CsTaB2O6 (Pmn21): theory against experiment

Volume: calculated: r²SCAN 14.62 Å³/atom; HSE06+D3 14.31 Å³/atom; r²SCAN+rVV10 14.4 Å³/atom; GGA-PBE 15.06 Å³/atom; HSE 14.66 Å³/atom | measured: 14.41 Å³/atom (diffraction)